Calculated properties

formula & symmetry & functional & E_form [eV/atom] & measured \\
\hline
AgTaO3 & C2/c & DFT-r2SCAN & -2.18 & - \\
tetragonal Sc2HgH2 & I4/mmm & DFT-r2SCAN & -0.69 & - \\
orthorhombic LiWSbO6 & Pbcn & r2SCAN+rVV10 & -2.08 & - \\
tetragonal LiGaGeSe4 & I-4 & r2SCAN+rVV10 & -0.72 & - \\
hexagonal Ba2Pt2I & P6_3/mmc & DFT (LDA) & -1.11 & - \\
tetragonal Y2BiI & P4/mmm & DFT-r2SCAN & -0.89 & - \\
Hg(NH2)Cl & Pmma & vdW-DF3-opt2 & -0.41 & - \\
orthorhombic Cs2ZnH4 & Pnma & r2SCAN+rVV10 & -0.36 & - \\
orthorhombic Li2PdH3 & Pmma & DFT-r2SCAN & -0.40 & - \\
rhombohedral RbLuO2 & R-3m & r2SCAN+rVV10 & -3.02 & - \\
CsMgHF2 & P4/mmm & r2SCAN+rVV10 & -2.44 & - \\
monoclinic CsUO3Cl & P2_1/m & r2SCAN+rVV10 & -2.96 & - \\
orthorhombic RbKPdTe2 & Pmmn & r2SCAN+rVV10 & -0.93 & - \\
cubic K3HTe & Pm-3m & r2SCAN+rVV10 & -0.88 & - \\
RuBe2 & P-62m & DFT-r2SCAN & -0.43 & - \\
tetragonal Cu3NbS4 & I-42m & DFT-r2SCAN & -0.66 & - \\
MgBCH & P2/m & DFT-r2SCAN & -0.23 & - \\
iridarsenite (IrAs2) & P2_1/c & DFT-r2SCAN & -0.56 & - \\
monoclinic ZrO(ClO2)2 & C2 & DFT-r2SCAN & -1.10 & - \\
tetragonal PdAgH & P4/mmm & DFT-r2SCAN & -0.08 & - \\
triclinic In3TaF6 & P-1 & DFT-r2SCAN & -2.48 & - \\
orthorhombic Pb2Bi2SiO4(PO4)2 & I2_12_12_1 & r2SCAN+rVV10 & -2.12 & - \\
hexagonal LuIrIn & P-62m & r2SCAN+rVV10 & -0.78 & - \\
rhombohedral CaZrS2 & R-3m & DFT-r2SCAN & -1.97 & - \\
Ca2MgBiH4 & P4/mmm & DFT-PBE & -0.45 & - \\
orthorhombic CsGa2Ge3SiTe2 & Amm2 & DFT-r2SCAN & -0.33 & - \\
Hg2SO3F2 & P21/m & r2SCAN+D4 & -1.31 & - \\
CuSe & P4/nmm & r2SCAN+rVV10 & -0.12 & CuSe (hexagonal, P63/mmc): formation enthalpy = -40 kJ/mol, or -0.207 eV/atom \\
monoclinic CsZnAuCl4 & C2 & r2SCAN+rVV10 & -1.36 & - \\
Ac3GaN & Pm-3m & r2SCAN+rVV10 & -0.78 & - \\
Sc3Zr3OsBi2 & P-62m & DFT-r2SCAN & -0.51 & - \\
Ruddlesden-Popper Sr2TiO4 & I4/mmm & DFT-r2SCAN & -3.35 & formation enthalpy = -2288 kJ/mol (298 K, Kubaschewski's thermochemical tables) \\